Cs2CrO3 in Cmce by r²SCAN -> net magnetic moment μ 0.00 μB per atom
Nb$_{11}$W in Immm, +1.5% uniaxial strain along [010], other dimensions held by HSE06 -> computed bandgap 0.00 eV
Y2Ni3InGe4 in P-4m2 by PBEsol -> volume per atom 16.8 Å³ per atom
Mg$_3$Pt$_3$Zn$_2$ in Immm by r²SCAN -> lattice constant a 3.633 Å, b 4.059 Å, cell parameter along the c axis 16.47 Å, crystal density 10.79 g/cm^3, mean nearest-neighbor separation 2.686 Å
Cd$_5$ZnSe$_4$Te$_2$ in P3m1 by PET-OMat-S+D3(BJ) (machine-learned potential) -> formation energy -0.47 eV/atom
AgSO$_3$ in C2/m, on the lattice of AgSeO3 by r2SCAN+D3(BJ) -> mean nearest-neighbor separation 1.640 Å, avg. NN distance at the S site (3 neighbors) 1.511 Å
Ti$_3$Co$_7$ in C2/m, at 10 GPa by LAK -> N(E) within ~0.2 eV of E$_F$ 0.707 states/eV per atom
YB12 in Fm-3m by r2SCAN+D3(BJ) -> N(E) within ~0.4 eV of E$_F$ 0.072 states/eV per atom
Mn$_5$Co$_6$Ge in Immm by r²SCAN -> lowest q = 0 optical phonon frequency ν$_{opt}$ (minus sign if imaginary) 143.4 1/cm
NaUO4 in R-3m, +1.2% biaxial strain in the (0001) plane by PBEsol -> volume per atom 13.5 Å³ per atom; vs measured: unstrained NaUO4 (R-3m): volume 13.28 Å³/atom (diffraction)
CrRh3 in Pm-3m, -2% biaxial strain in the (001) plane by LDA -> m$_L$ (most magnetic element) -0.009 μ_B, strain energy 17.54 meV per atom, average of the two in-plane principal stresses (tension taken as positive) -11.39 GPa
PbCd$_2$SSe$_2$ in Cm, on the lattice of HgCd2SSe2 by PBEsol -> orientationally averaged effective hole mass (harmonic average) 0.838 m0
In$_3$Ga$_5$C$_6$ in Pm by HSE06 (remark: doubtful: it includes the strain energy of another functional's geometry) -> formation energy 0.75 eV/atom
SnGe$_3$Te$_4$ in R$\bar{3}$m by PBEsol -> volume per atom 27.0 Å³ per atom
A15 Nb$_3$Ir, +1% uniaxial strain along [111] by r²SCAN -> computed bandgap 0.00 eV; vs measured: unstrained Nb3Ir (Pm-3n): band gap 0 eV (a metal, no gap)
V$_2$O$_5$ in Pbam, +4.5% shear strain between [010] and [001] by PBEsol (remark: doubtful: it relaxed to a cell whose proportions differ from the given one's by over 8%) -> electron effective mass m* 0.92 m0
C$_2$As$_2$F$_{12}$N$_2$Te$_4$ in P2$_1$/c, at 0.5 GPa by HSE06+D3 -> computed direct band gap 2.183 eV
Ni$_3$Fe in Pmmm by LDA -> formation energy -0.03 eV/atom
GeNb2C2Sn in I-4m2 by PET-MAD-S 1.6 (machine-learned potential) (remark: doubtful: it relaxed to a cell whose proportions differ from the given one's by over 8%; without LO-TO splitting) -> highest optical phonon frequency at Γ 650 1/cm
La$_2$Ir$_3$CuGa$_4$ in P$\bar{4}$m2, +1% biaxial strain in the (110) plane by HSEsol -> N(E) within ~0.2 eV of E$_F$ 0.563 states/eV per atom, strain energy 0.983 meV per atom, average of the two in-plane principal stresses (tension taken as positive) 0.838 GPa
BaIrIn$_2$ in Cmcm, +1% biaxial strain in the (001) plane by r²SCAN -> N(E) within ~0.2 eV of E$_F$ 0.483 states/eV per atom
WHfSi3C5 in P3m1 by PBEsol -> volume per atom 11.8 Å³ per atom
InAlS$_2$ in R$\bar{3}$m by optB88-vdW (remark: without LO-TO splitting) -> highest optical phonon frequency at Γ 378 1/cm
Ge$_9$Sn in I$\bar{4}$, -1.6% biaxial strain in the (001) plane by GFN1-xTB (tight binding) -> N(E) within ~0.2 eV of E$_F$ 0.027 states/eV per atom, strain energy 4.367 meV per atom, average of the two in-plane principal stresses (tension taken as positive) -1.751 GPa
HfWN$_2$ in P$\bar{6}$, -0.8% biaxial strain in the (10-10) plane by r²SCAN -> volume per atom 11.4 Å³ per atom
La$_2$FeGe$_4$ in Amm2 by HSE06 -> N(E) within ~0.2 eV of E$_F$ 0.283 states/eV per atom, spin polarization P close to the Fermi level -13.54 %, maximum spin magnetic moment on a single atom 2.824 μ_B
VO$_2$(R), -1.5% uniaxial strain along [110] by BEEF-vdW -> net magnetic moment μ 0.33 μB per atom
TaMoSi$_2$C$_4$ in P3m1, P3m1 order with 10% unlike pairs by OFR2 (remark: doubtful: it includes the strain energy of another functional's geometry) -> configurational energy relative to the ordered P3m1 structure containing 20% unlike pairs 10.07 meV per atom
Ru$_3$Ga$_2$B$_2$ in Cmmm, +3.6% uniaxial strain along [001] by PBEsol -> N(E) within ~0.2 eV of E$_F$ 0.537 states/eV per atom, strain energy 9.980 meV per atom, uniaxial stress (tension positive) 5.481 GPa
Ir$_4$CoAl$_5$ in P4/mmm by PBEsol -> formation energy -0.89 eV/atom
C49 HfGe$_2$ by PBEsol -> volume per atom 17.4 Å³ per atom; vs measured: volume 18.03 Å³/atom (diffraction)
InAl$_5$As$_3$P$_3$ in P3m1 by HSE06 -> volume per atom 22.5 Å³ per atom